DFT results

crystal, symmetry, functional, remark, result, expt.
MgRu4Sn3, I4/mmm, r²SCAN, -, nearest neighbours (Ru–Sn) 2.69 Å; nearest neighbours (Mg–Ru) 2.76 Å, -
E-phase Mg3Cr2Al18, -, r²SCAN, -, nearest neighbours (Cr–Al) 2.55 Å; nearest neighbours (Al–Al) 2.70 Å; nearest neighbours (Mg–Al) 3.09 Å; nearest neighbours (Mg–Mg) 3.12 Å, -
Hf-Fe-Co compound Hf2Fe2Co5, No. 69, r²SCAN, -, mean Bader charge (Hf) 1.57 e; mean Bader charge (Fe) -0.22 e; mean Bader charge (Co) -0.54 e, -
Ti-Pd-Be compound TiPd3Be2, No. 123, r²SCAN, -, formation energy -0.6 eV/atom, -
C6H6BrFeNO3S2, No. 14, r2SCAN+rVV10, -, energy above hull 263 meV/atom; cohesive energy 4.68 eV/atom; density 2.13 g/cm³, -
francium platinum antimonide (FrPtSb), No. 14, r2SCAN+rVV10, -, states at Fermi level with spin-orbit coupling 0.27 per eV per atom, -
gallium aluminum nitride (GaAl2N3), No. 8, r2SCAN shifted to the HSE06 gap, -, refractive index at long wavelengths 2.07; electronic permittivity 4.27; refractive index at 589 nm 2.11; birefringence at long wavelengths 0.036; birefringence at 589 nm 0.039; Abbe number 38, "GaAl2N3 (alloy, P63mc): refractive index 2.174 (film, in the basal plane, prism coupling at 632.8 nm)"
Sr-Co-Zn compound SrCoZn11, No. 12, r²SCAN, -, states at the Fermi level 0.31 per eV per atom, -
Tb4HfAl15, R-3m, r²SCAN, -, permittivity at 633 nm (ε1) 1.1; permittivity at 633 nm (ε2) 26, -
lithium copper actinium fluoride (Li4Cu3AcF12), No. 204, r2SCAN+U, -, absorption of a small sphere in water (400 to 700 nm) 0.04 μm²/μm³; absorption of a small sphere in water (700 to 1350 nm) 0.00 μm²/μm³, -
lanthanum iridium germanide (La3Ir2Ge7), No. 65, r²SCAN, -, reflectance (450 nm) 52 %; reflectance (550 nm) 54 %; reflectance (633 nm) 52 %; reflectance (650 nm) 52 %, -
RbCrPuO6, P21, r2SCAN shifted to the HSE06 gap, -, refractive index at long wavelengths 1.83; electronic permittivity 3.37; refractive index at 589 nm 1.89; birefringence at long wavelengths 0.216; birefringence at 589 nm 0.228; Abbe number 17, -
beta-InSe, -, r2SCAN+rVV10, -, bulk modulus 28 GPa, "InSe (3-layer polytype, R3m): bulk modulus 24 GPa (single crystal, single-crystal X-ray diffraction under pressure)"
Sc-Cu-Zn compound ScCu4Zn, No. 216, r²SCAN, "metallic, and in good metals electrons carry most of the heat", bulk over shear modulus 2.29; longitudinal sound speed 5.27 km/s; transverse sound speed 2.77 km/s; mean sound speed 3.10 km/s; Debye temperature 387 K; minimum lattice thermal conductivity 1.1 W/(m K), -
CsCl-type SrTe, Pm-3m, HSE, -, theoretical least direct gap 1.06 eV; theoretical band gap with spin-orbit coupling 1.05 eV; theoretical least direct gap with spin-orbit coupling 1.05 eV, SrTe (Fm-3m): smallest direct gap 3.6 eV (optical spectroscopy)
potassium sodium rhenium chloride (KNaReCl6), No. 163, r2SCAN+rVV10, -, hole mass (in the ab plane) 7.2 m_e; hole mass (along c) 16 m_e, -